Computed values

orthorhombic CaCdZn₂S₄ in Amm2, uniaxial strain ∥ [100]: -1.5%
functional: r²SCAN
static ε_r: 8.5

rhombohedral HfSn₃S₈ in R3̄m, lattice parameters set to TiSn₃S₈ values
functional: r²SCAN
mean NN distance: 2.558 Å
average Hf-site bond length (6 nearest neighbors): 2.550 Å

monoclinic Co₂B in C2/m
functional: SevenNet-0 (machine-learned potential)
volume per atom: 8.7 A^3/atom
expt.: Co2B (I4/mcm): volume 8.85 Å³/atom (diffraction)

tetragonal RuPtAl₂ in P4/mmm
functional: HSEsol
volume per atom: 13.3 A^3/atom

tetragonal Pt₆InGe in P4/mmm
functional: LDA
theoretical energy band gap: 0.00 eV

trigonal Sn₂Ge₅Si in P3m1, ε = +3% along [0001], all other strain components zero
functional: HISS
theoretical energy band gap: 0.00 eV

tetragonal Rh₂PdGa in I4/mmm
functional: PET-MAD-S 1.6 (machine-learned potential)
volume per atom: 14.0 A^3/atom

Zr3Ag2PdAl3 in P-62m, on the lattice of Zr3Rh2PdAl3
functional: OFR2
DOS within ~0.2 eV of E_F: 0.473 states/eV per atom

trigonal Sn₂BO₃Br in P321
functional: PBEsol
stiffness matrix element C13: 17.25 GPa
stiffness matrix element C33: 39.92 GPa
stiffness matrix element C44: 15.78 GPa
polycrystalline Poisson's ratio ν (Hill average): 0.301
polycrystalline P-wave velocity: 3.562 km/s
speed of sound (shear waves, polycrystal): 1.900 km/s

Mn2AlSi in I4mm
functional: PET-OMat-S (machine-learned potential)
frequency of the lowest Γ-point optical mode (negative values denote imaginary frequencies): 167.9 cm⁻¹

orthorhombic Ti₃MoN₂ in Imma
functional: r²SCAN
remark: without LO-TO splitting
maximum zone-center phonon frequency (no LO-TO splitting): 664 cm⁻¹

Sc6Ru2LiAg3 in I4mm
functional: PBEsol
DOS within ~0.4 eV of E_F: 0.754 states/eV per atom
Voigt–Reuss–Hill shear modulus: 40.58 GPa
aggregate Young's modulus Y (VRH): 106.0 GPa
largest normal-mode wavenumber at the simulation cell's Brillouin-zone center: 367.9 cm⁻¹
mixing energy relative to Sc₃RuAg₂ and Sc₃RuLi₂ in the P4/mmm structure: -17.66 meV per atom
polycrystalline Poisson's ratio ν (Hill average): 0.306

monoclinic LuScSi₂O₇ in C2
functional: LDA
volume per atom: 11.7 A^3/atom

trigonal Si₃GeSn₂ in P3m1, ε_biax = -2.25% in the (0001) plane
functional: vdW-DF3-opt2
volume per atom: 24.6 A^3/atom

CaPtAl2 in R3m
functional: PET-OMat-S (machine-learned potential)
formation energy from the elements: -0.77 eV/atom

tetragonal HfTi₂InB in P4/mmm
functional: r²SCAN+SOC
DOS within ~0.2 eV of E_F: 0.626 states/eV per atom

Cd3ZnSTe3 in P3m1
functional: BEEF-vdW
volume per atom: 32.7 A^3/atom

Ba2Bi2O5 in P21/c
functional: HSE06
volume per atom: 19.1 A^3/atom

tetragonal Zn₄SeS₂Te in I4̄, ε_biax = +1% in the (100) plane
functional: r²SCAN
volume per atom: 22.6 A^3/atom

monoclinic Na₂SiN₂ in C2/m, lattice parameters set to Na₂CN₂ values
functional: GAM
static ε_r: 10.2

Sr2N2F in C2/c
functional: PBEsol
remark: doubtful: two programs disagree under PBEsol
volume per atom: 17.4 A^3/atom

Co7Cu in Fm-3m
functional: EAM (force field)
remark: without LO-TO splitting
maximum zone-center phonon frequency (no LO-TO splitting): 314 cm⁻¹

trigonal CdBeZn₂S₄ in P3m1, [11̄00], [0001] shear strain component = +2.25%
functional: r²SCAN
frequency of the lowest Γ-point optical mode (negative values denote imaginary frequencies): 43.43 cm⁻¹
relative permittivity ε_r (electronic contribution, averaged over directions): 5.328
orientationally averaged refractive index in the long-wavelength limit: 2.308

tetragonal YHfGa₆ in P4/mmm
functional: r²SCAN
remark: doubtful
DOS within ~0.2 eV of E_F: 0.257 states/eV per atom

orthorhombic MgZnLa₄N₄ in Cmmm
functional: HSE06
DOS within ~0.4 eV of E_F: 0.259 states/eV per atom
Voigt–Reuss–Hill shear modulus: 62.85 GPa
aggregate Young's modulus Y (VRH): 155.9 GPa
largest normal-mode wavenumber at the simulation cell's Brillouin-zone center: 455.4 cm⁻¹
polycrystalline Poisson's ratio ν (Hill average): 0.240
polycrystalline P-wave velocity: 5.422 km/s

SrPdAs in Cmcm
functional: r²SCAN
remark: doubtful
DOS within ~0.4 eV of E_F: 0.559 states/eV per atom

tetragonal BaFeRhP₂ in I4̄m2
functional: HSE06
volume per atom: 18.6 A^3/atom

tetragonal CsRb₂ReO₄ in I4̄
functional: HSE06
volume per atom: 22.7 A^3/atom

Ta3WO6 in R3
functional: HSE12
DOS within ~0.4 eV of E_F: 0.346 states/eV per atom

tetragonal CaAg₅In in I4̄m2
functional: BEEF-vdW
formation energy from the elements: -0.17 eV/atom

La2Co4Si3Ge in Amm2
functional: r²SCAN
D_calc: 6.839 g cm⁻³
mean NN distance: 2.445 Å
lattice parameter a: 5.599 Å
lattice parameter b: 5.598 Å
lattice parameter c: 10.39 Å
mean interatomic distance between germanium and its 4 nearest neighbouring atoms: 2.344 Å

Al2SSe2 in Imm2
functional: PBEsol
remark: doubtful: two programs disagree under PBEsol
volume per atom: 23.7 A^3/atom